| Crystal | Space group | System | Theory | Remark | top zone-centre optical mode [cm⁻¹] | measured |
|---|---|---|---|---|---|---|
| SrH2CaO2BrCl | Cm | - | PBEsol | without LO-TO splitting | 3676 | - |
| cadmium thioaluminate (CdAl2S4) | R-3m | constrained to the MgAl2S4 lattice | vdW-DF3-opt2 | without LO-TO splitting | 579 | unstrained CdAl2S4 (I-4): highest zone-centre phonon 449 cm⁻¹ (single crystal, Raman scattering) |
| cubic perovskite calcium ferrate(IV) | Pm-3m | - | PET-OMat-S (machine-learned potential) | without LO-TO splitting | 597 | - |
| CaRhGa3 | I4mm | - | PET-OMAD-S (machine-learned potential) | without LO-TO splitting | 252 | - |
| B8 aluminum phosphide | - | - | PET-OMat-S (machine-learned potential) | without LO-TO splitting | 396 | - |
| Mg2ZrN2 | P-3m1 | -3% uniaxial strain along [0001], other dimensions held | HSE06 | without LO-TO splitting | 530 | - |
| Zn4SeTe3 | R-3m | - | SevenNet-0 (machine-learned potential) | without LO-TO splitting | 142 | - |
| Sc2Zr2FeRuCo2 | I4mm | - | PBEsol | without LO-TO splitting | 307 | - |
| CaZrHf2O7 | C2 | - | PBEsol | without LO-TO splitting | 838 | - |
| Bi2Se2IBr | Pm | +1.6% uniaxial strain along [001] | rVV10 | without LO-TO splitting | 165 | - |
| SiGe | P-6m2 | - | PET-OMat-S (machine-learned potential) | without LO-TO splitting | 448 | Si0.5Ge0.5 (diamond-type random alloy, Fd-3m): highest zone-centre phonon 490 cm⁻¹ (film, 300 K, Raman scattering) |
| NiPtPd8Bi2 | C2/m | at a pressure of 6 GPa | PET-MAD-S 1.6 (machine-learned potential) | without LO-TO splitting | 206 | - |
| Ir2ZnGa | P4/mmm | - | HSE06 | without LO-TO splitting | 254 | - |
| BaPdCdGa | R3m | uniaxial strain ∥ [0001]: +2%, transverse dimensions constant | PBEsol | without LO-TO splitting | 172 | - |
| PdSb2 | Pnnm | +1.2% uniaxial strain along [010] | r2SCAN | without LO-TO splitting | 195 | - |
| Co3Ni | Pm-3m | at a pressure of 3 GPa | HSE06 | without LO-TO splitting | 300 | - |
| KSrHgBi | F-43m | - | r2SCAN | without LO-TO splitting | 130 | - |
| VPd2Au | P4/mmm | - | PET-OMAD-S (machine-learned potential) | without LO-TO splitting | 274 | - |
| Hg2Zn3S5 | R3m | - | LDA | without LO-TO splitting | 349 | - |
| Al3P2As | Imm2 | - | GFN1-xTB (tight binding) | without LO-TO splitting | 402 | - |
| PdNiGa | P4/nmm | - | PBEsol | without LO-TO splitting | 272 | - |
| AuCuSi | F-43m | - | SevenNet-l3i5 (machine-learned potential) | without LO-TO splitting | 260 | - |
| NiGe | P213 | on the lattice of NiSi | PET-MAD-S 1.6 (machine-learned potential) | without LO-TO splitting | 326 | - |
| V2MoCr | Fm-3m | - | MACE-MPA-0 (machine-learned potential) | without LO-TO splitting | 263 | - |
| Mg2Pb2SSe3 | P3m1 | - | r2SCAN | without LO-TO splitting | 322 | - |
| Ta2MoAu | Fm-3m | - | LDA | without LO-TO splitting | 200 | - |
| Mg2Zn2Se3Te | C2 | - | r2SCAN | without LO-TO splitting | 291 | - |
| In3Ga2AsSb4 | R3m | -0.75% uniaxial strain along [0001] | SOGGA | without LO-TO splitting | 241 | - |
| TaWMo2 | Cmmm | - | PET-OMat-S (machine-learned potential) | without LO-TO splitting | 232 | - |
| In5P3As2 | C2 | - | PBEsol | without LO-TO splitting | 326 | - |
| BeCd4S2Te3 | R3m | - | PBEsol | without LO-TO splitting | 575 | - |
| PbMgSeTe | R3m | - | PET-OMAD-S (machine-learned potential) | without LO-TO splitting | 199 | - |